compound & symmetry & system & functional & remark & result & measured \\
\hline
Zr2Sn2S3Se5 & P3m1 & - & HSE06 & - & calculated maximum gap around the Fermi energy 1.000 eV; calculated gap between the highest occupied and lowest unoccupied levels 1.000 eV & - \\
Ca3InN3 & P63/m & neutral H_i center, supercell size: 28 atoms & DSH & - & calculated maximum gap around the Fermi energy 0.784 eV; calculated gap between the highest occupied and lowest unoccupied levels 0.000 eV & - \\
Cd4Zn2S5Te & Cm & neutral V_Cd center (site 1 of 4), supercell size: 24 atoms & r2SCANh & - & calculated maximum gap around the Fermi energy 1.787 eV; calculated gap between the highest occupied and lowest unoccupied levels 0.000 eV & - \\
ordered Hf0.6Ti0.4S2 & - & Se_S center (site 3 of 5) in a sheet, 1 in every 20 substituted & HSE06 & - & calculated maximum gap around the Fermi energy 1.368 eV; calculated gap between the highest occupied and lowest unoccupied levels 1.368 eV & - \\
Ca2OsInO6 & P21/c & neutral V_Ca center, supercell size: 40 atoms & CAM-B3LYP & not the ground state; doubtful & calculated maximum gap around the Fermi energy 3.224 eV & - \\
wolframite-type scandium tantalate & P2/c & Pd_Sc center, 1 in every 4 substituted & HSE06 & doubtful & calculated maximum gap around the Fermi energy 1.512 eV & - \\
ordered In0.6Ga0.4P & C2 & - & LDA & - & calculated maximum gap around the Fermi energy 0.805 eV; calculated gap between the highest occupied and lowest unoccupied levels 0.805 eV & - \\
Ba3SrTa2O9 & P63/m & N_O center (5-fold site), 1 in every 18 substituted & WC & - & calculated maximum gap around the Fermi energy 2.394 eV; calculated gap between the highest occupied and lowest unoccupied levels 0.485 eV & - \\
Mg2RhBiO6 & R3 & neutral V_Mg center (site 2 of 2), supercell size: 40 atoms & r2SCAN & - & calculated maximum gap around the Fermi energy 0.200 eV; calculated gap between the highest occupied and lowest unoccupied levels 0.000 eV & - \\
ordered GaAs0.375Sb0.625 & Amm2 & - & HSE06 & - & calculated maximum gap around the Fermi energy 0.691 eV; calculated gap between the highest occupied and lowest unoccupied levels 0.691 eV & - \\
TiGeO4 & Pmmm & N_O center (next to 3 Ge), 3.12% N substitution & PBEsol & - & calculated maximum gap around the Fermi energy 0.754 eV; calculated gap between the highest occupied and lowest unoccupied levels 0.754 eV & - \\
Zn3SeTe2 & Pmm2 & Bi substituting for Te (site 2 of 3), 1 in 8 & HSE06 & - & calculated maximum gap around the Fermi energy 0.847 eV; calculated gap between the highest occupied and lowest unoccupied levels 0.000 eV & - \\
aluminium telluride & I41md & - & r2SCAN+rVV10 & - & calculated maximum gap around the Fermi energy 2.071 eV; calculated gap between the highest occupied and lowest unoccupied levels 2.071 eV & Al2Te3 (phase not stated): band gap = 2.5 eV \\
BeO & P42/mnm & As substituting for O, 1 in 16 & LC-ωPBE & doubtful & calculated maximum gap around the Fermi energy 7.341 eV & undoped BeO (P63mc): band gap = 10.6 eV \\
CrVO4-type indium(III) phosphate & - & Tl_In center, 1 in every 6 substituted & HSE06 & - & calculated maximum gap around the Fermi energy 3.900 eV; calculated gap between the highest occupied and lowest unoccupied levels 3.900 eV & undoped InPO4 (orthorhombic, Cmcm): band gap = 4.5 eV \\
Y2ScInN4 & C2/m & neutral V_Y center (site 1 of 2), supercell size: 32 atoms & r2SCAN+D3(BJ) & - & calculated maximum gap around the Fermi energy 1.587 eV; calculated gap between the highest occupied and lowest unoccupied levels 0.000 eV & - \\
Sn2Sb2Se5 & P-3m1 & neutral V_Sb center, supercell size: 36 atoms & r2SCAN+rVV10 & - & calculated maximum gap around the Fermi energy 0.318 eV; calculated gap between the highest occupied and lowest unoccupied levels 0.000 eV & - \\
LaAlWO6 & P312 & Ti_La center, 1 in every 6 substituted & BLYP & - & calculated maximum gap around the Fermi energy 2.708 eV; calculated gap between the highest occupied and lowest unoccupied levels 0.204 eV & - \\
AlBNP & P3m1 & - & DSH & - & calculated maximum gap around the Fermi energy 2.259 eV; calculated gap between the highest occupied and lowest unoccupied levels 2.259 eV & - \\
Hg3STe2 & C2 & Sb substituting for Te, 1 in 8 & r2SCAN & - & calculated maximum gap around the Fermi energy 0.748 eV; calculated gap between the highest occupied and lowest unoccupied levels 0.000 eV & - \\
In2MnZr2S6 & C2/m & - & HSE06 & not the ground state & calculated maximum gap around the Fermi energy 1.115 eV; calculated gap between the highest occupied and lowest unoccupied levels 1.115 eV; maximum local spin moment 4.548 μ_B & - \\
ordered GeS0.375Se0.625 & P1 & neutral V_S center (site 1 of 2), supercell size: 32 atoms & GW (G0W0@r2SCAN) & - & calculated maximum gap around the Fermi energy 0.910 eV; calculated gap between the highest occupied and lowest unoccupied levels 0.910 eV & - \\
Cd4Zn4S5Te3 & P3m1 & neutral Zn_Te center (next to 3 Cd and 1 Zn), supercell size: 48 atoms & HISS & - & calculated maximum gap around the Fermi energy 1.168 eV; calculated gap between the highest occupied and lowest unoccupied levels 1.168 eV & - \\
Cs3KCl4 & Cmmm & - & HSE06 & - & calculated maximum gap around the Fermi energy 6.081 eV; calculated gap between the highest occupied and lowest unoccupied levels 6.081 eV & - \\
B-tantalum(V) oxide & - & Se_Ta center, 1 in every 12 substituted & PBE0 & - & calculated maximum gap around the Fermi energy 2.535 eV; calculated gap between the highest occupied and lowest unoccupied levels 1.975 eV; net spin magnetic moment per cell 1 μ_B; maximum local spin moment 0.199 μ_B & undoped Ta2O5 (Amm2): band gap = 4.0 eV (powder, diffuse reflectance) \\
NbVO5 & Pnma & C_O center (site 3 of 4), 1 in every 20 substituted & r2SCAN & - & calculated maximum gap around the Fermi energy 1.299 eV; calculated gap between the highest occupied and lowest unoccupied levels 1.299 eV & - \\
tribarium silicate & I4/mcm & Br_O center (next to 6 Ba), 1 in every 20 substituted & r2SCAN+rVV10 & - & calculated maximum gap around the Fermi energy 4.109 eV; calculated gap between the highest occupied and lowest unoccupied levels 0.000 eV & - \\
In4AlN5 & Cm & neutral Al interstitial, 30-atom cell & AK13 & - & calculated maximum gap around the Fermi energy 0.568 eV; calculated gap between the highest occupied and lowest unoccupied levels 0.000 eV & - \\
CaFeSbO5 & C2/c & Cd substituting for Fe, 1 in 4 & PBEsol & doubtful & calculated maximum gap around the Fermi energy 0.237 eV & - \\
8H-silicon carbide & - & Se_C center (site 4 of 4), 3.12% Se substitution & GFN1-xTB (tight binding) & doubtful & calculated maximum gap around the Fermi energy 0.618 eV & undoped SiC (8H, P63mc): band gap = 2.86 eV (indirect, exciton gap) \\
Sb2AsS2 & C2/m & Zn_S center (3-fold site), 8.33% Zn substitution & HSE06+D3 & - & calculated maximum gap around the Fermi energy 0.507 eV; calculated gap between the highest occupied and lowest unoccupied levels 0.507 eV & - \\
CaY2ZrO6 & R3 & Ti_Y center (site 2 of 2), 1 in every 8 substituted & HSE06 & - & calculated maximum gap around the Fermi energy 2.852 eV; calculated gap between the highest occupied and lowest unoccupied levels 2.773 eV; net spin magnetic moment per cell 1 μ_B; maximum local spin moment 0.852 μ_B & - \\